## zirconium dioxide (C2/m, No. 12)
SevenNet-l3i5 (machine-learned potential) results
volume per atom: 15.4 A^3/atom
observed: ZrO2 (P21/c): volume = 11.72 Å³/atom (diffraction)

## gallium(III) phosphide
PBE results
static relative permittivity: 13.0
observed: static permittivity = 11.1 (zincblende, 298 K)